With HSE06, we obtain for a gold atom occupying a niobium lattice site in L21 NbRu2Al (1/8 substitution) a density of electronic states g(E) within roughly 0.4 eV on either side of the Fermi level of 0.215 states/eV per atom. Calculations on SrCa2YPt (P4/mmm) with vdW-DF2 yield a density of electronic states g(E) within roughly 0.4 eV on either side of the Fermi level of 0.812 states/eV per atom. Calculations on the neutral hydrogen interstitial in orthorhombic TaMoCo5Al (Amm2, No. 38) (cell size N_atoms = 32) with PBEsol (remark: doubtful: the cells may be in different spin or electronic states, so their differences needn't come from the stated change) yield a density of electronic states g(E) within roughly 0.4 eV on either side of the Fermi level of 0.834 states/eV per atom. With WC, we obtain for tetragonal MgSc2InN (P4/mmm, No. 123) a density of electronic states g(E) within roughly 0.4 eV on either side of the Fermi level of 0.284 states/eV per atom. Calculations on monoclinic Sn7Ge4Si3 (Cm, No. 8) with vdW-DF3-opt2 yield a density of electronic states g(E) within roughly 0.4 eV on either side of the Fermi level of 0.123 states/eV per atom. With vdW-DF3-opt2, we obtain for hexagonal TiS (P6_3/mmc, No. 194) a density of electronic states g(E) within roughly 0.4 eV on either side of the Fermi level of 0.643 states/eV per atom. Calculations on trigonal Ti6AuAs2 (P31m, No. 157) with HSE06 yield a density of electronic states g(E) within roughly 0.4 eV on either side of the Fermi level of 0.511 states/eV per atom. With LDA, we obtain for trigonal Zr2VCN2 (P3m1, No. 156) a density of electronic states g(E) within roughly 0.4 eV on either side of the Fermi level of 0.438 states/eV per atom. With r²SCAN, we obtain for hexagonal LaScMn6Rh6P8 (P-6m2, No. 187) a density of electronic states g(E) within roughly 0.4 eV on either side of the Fermi level of 0.520 states/eV per atom, a spin polarization near EF of -16.15 % and a largest local magnetic moment (spin contribution) of 2.600 Bohr magnetons. With HSE06, we obtain for monoclinic Nb4Co3Ni3Al2 (Pm, No. 6) a density of electronic states g(E) within roughly 0.4 eV on either side of the Fermi level of 0.747 states/eV per atom. Calculations on a neutral sulfur vacancy defect in rhombohedral Y8PSe4S3 (R-3m, No. 166) (cell size N_atoms = 32) with PBEsol yield a density of electronic states g(E) within roughly 0.4 eV on either side of the Fermi level of 0.417 states/eV per atom. With HSE06, we obtain for tetragonal BaCuGa3 (I4mm, No. 107) a density of electronic states g(E) within roughly 0.4 eV on either side of the Fermi level of 0.359 states/eV per atom. Calculations on monoclinic IrSnSe4 (C2/m, No. 12) with rVV10 yield a density of electronic states g(E) within roughly 0.4 eV on either side of the Fermi level of 0.633 states/eV per atom. Calculations on orthorhombic TaNbRu4Co2 (Pmm2, No. 25) with WC yield a density of electronic states g(E) within roughly 0.4 eV on either side of the Fermi level of 1.138 states/eV per atom. Calculations on tetragonal BaZn2Bi2 (I4/mmm, No. 139) with PBEsol yield a density of electronic states g(E) within roughly 0.4 eV on either side of the Fermi level of 0.245 states/eV per atom. Calculations on cubic Sr3AlO (Pm-3m, No. 221) with TASK yield a density of electronic states g(E) within roughly 0.4 eV on either side of the Fermi level of 0.612 states/eV per atom. Calculations on a nickel atom occupying a copper lattice site in tetragonal Sr2Cu (I4/mcm, No. 140) (1/8 substitution) with r²SCAN yield a density of electronic states g(E) within roughly 0.4 eV on either side of the Fermi level of 0.756 states/eV per atom. Calculations on Sc2Pd2Ge3 (P21/m) with r²SCAN yield a density of electronic states g(E) within roughly 0.4 eV on either side of the Fermi level of 0.438 states/eV per atom. Calculations on neutral cobalt on the titanium site (site 3 of 3) in tetragonal Ti3TaCoAl5 (P4mm, No. 99) (cell size N_atoms = 40) with PBEsol yield a density of electronic states g(E) within roughly 0.4 eV on either side of the Fermi level of 0.721 states/eV per atom, a spin polarization near EF of -2.52 % and a largest local magnetic moment (spin contribution) of 1.289 Bohr magnetons. Calculations on tetragonal Au4Al (I4/m, No. 87) with HSE06 yield a density of electronic states g(E) within roughly 0.4 eV on either side of the Fermi level of 0.234 states/eV per atom. With PBEsol, we obtain for a copper atom occupying a platinum lattice site in rhombohedral Mg4Pt2PdAu (R-3m, No. 166) (1/8 substitution) a density of electronic states g(E) within roughly 0.4 eV on either side of the Fermi level of 0.333 states/eV per atom. Calculations on a zinc atom occupying a germanium lattice site (9-fold site) in hexagonal BaPd6Ge4 (P-6m2, No. 187) (1/12 substitution) with r²SCAN yield a density of electronic states g(E) within roughly 0.4 eV on either side of the Fermi level of 0.385 states/eV per atom. Calculations on Mg2Rh (P-62m) with BEEF-vdW yield a density of electronic states g(E) within roughly 0.4 eV on either side of the Fermi level of 0.344 states/eV per atom. Calculations on a neutral Te vacancy (next to 4 Cd and 2 Mg) in MgCdTe2 (C2/m) (48-atom cell) with GAM yield a density of electronic states g(E) within roughly 0.4 eV on either side of the Fermi level of 0.110 states/eV per atom. With r²SCAN, we obtain for orthorhombic SrFe2OS2 (Pmmn, No. 59) (remark: not the ground state) a density of electronic states g(E) within roughly 0.4 eV on either side of the Fermi level of 0.290 states/eV per atom, a spin polarization near EF of -99.36 % and a largest local magnetic moment (spin contribution) of 3.317 Bohr magnetons. As measured, it has an ordered moment of 3.3 μB (for Fe, 10 K, neutron powder diffraction). Calculations on an iodine atom occupying a sulfur lattice site (2-fold site) in monoclinic InAlS2 (C2/m, No. 12) (1/16 substitution) with LDA yield a density of electronic states g(E) within roughly 0.4 eV on either side of the Fermi level of 0.060 states/eV per atom. Calculations on a neutral selenium vacancy defect (6-fold site) in rhombohedral Sn3Se4 (R-3m, No. 166) (cell size N_atoms = 28) with HSE06 yield a density of electronic states g(E) within roughly 0.4 eV on either side of the Fermi level of 0.363 states/eV per atom. Calculations on a neutral gold vacancy defect in trigonal Ni7Au2 (P-31m, No. 162) (cell size N_atoms = 27) with HSE06 yield a density of electronic states g(E) within roughly 0.4 eV on either side of the Fermi level of 0.282 states/eV per atom, a spin polarization near EF of -34.07 %, a net spin magnetic moment per cell of 18.76 Bohr magnetons and a largest local magnetic moment (spin contribution) of 1.091 Bohr magnetons. With HSE06, we obtain for CsTcCl6 (R-3m) (remark: doubtful: the run may have ended in a false, metastable or unconverged electronic or spin state) a density of electronic states g(E) within roughly 0.4 eV on either side of the Fermi level of 0.655 states/eV per atom. Calculations on the neutral hydrogen interstitial in tetragonal La2IrPt3Ga4 (P-4m2, No. 115) (cell size N_atoms = 30) with BEEF-vdW yield a density of electronic states g(E) within roughly 0.4 eV on either side of the Fermi level of 0.568 states/eV per atom. With LDA, we obtain for a copper atom occupying an iridium lattice site (next to 2 In and 10 Ir) in tetragonal Ir8In (I4/mmm, No. 139) (1/24 substitution) a density of electronic states g(E) within roughly 0.4 eV on either side of the Fermi level of 1.129 states/eV per atom. With r2SCAN+D4, we obtain for cubic Ca6Ag16N (Im-3m, No. 229) a density of electronic states g(E) within roughly 0.4 eV on either side of the Fermi level of 0.353 states/eV per atom.